When BiCuSeO [P4/nmm] (at a pressure of 3 GPa) is calculated with M05-2X, the calculated band-gap energy is 4.25 eV. In the lab, BiCuSeO (tetragonal ZrCuSiAs type, P4/nmm) at ambient pressure shows a band gap of 0.8 eV (powder, 300 K, UV-Vis diffuse reflectance). We ran HSE06 hybrid DFT on LaYCu₂S₄ [P3̄m1] ((112̄0) in-plane biaxial strain of +1.5%) and found that its calculated band-gap energy is 2.85 eV. When MgHgO₂ [R3̄m] (at a pressure of 4 GPa) is calculated with HSEsol, the calculated band-gap energy is 2.95 eV. When NbMo₇ [P4/mmm] is calculated with r2SCAN meta-GGA, the calculated band-gap energy is 0.00 eV.